| compound | symmetry | functional | remark | result | expt. |
|---|---|---|---|---|---|
| Cr6O11 (010) | P-1 | r2SCAN meta-GGA | - | γ_surf 1.45 J/m² | - |
| PON9 (021) | P2_1/c | r2SCAN+rVV10 | - | γ_surf 0.16 J/m² | - |
| promethia | Ia-3 | GW (G0W0@r2SCAN) | 4f levels left out | calculated E_gap 5.61 eV | - |
| zinc-blende InSb | F-43m | r2SCAN+rVV10 | - | mean atomic volume 34.6 Å3/atom | volume = 33.85 Å³/atom (diffraction) |
| K2SiAs2 | Ibam | r2SCAN+rVV10 | - | mass density 2.94 g/cc; energy relative to competing phases -87 meV atom⁻¹; cohesive energy Ec 3.14 eV/atom | - |
| ThSiTe | I4/mmm | r2SCAN+rVV10 | - | bulk elastic modulus 81 GPa | - |
| FeBeTe2 | P-4m2 | r2SCAN+rVV10 | - | largest atom-resolved magnetic moment 3.22 μB; spontaneous magnetization 0.00 T; magnetic energy difference ΔE = E_other − EFM (lowest-energy other order) -298 meV per magnetic atom | - |
| Mg5O6H2 | R-3m | r2SCAN+rVV10 | - | shear modulus 86 GPa; E-modulus 205 GPa | - |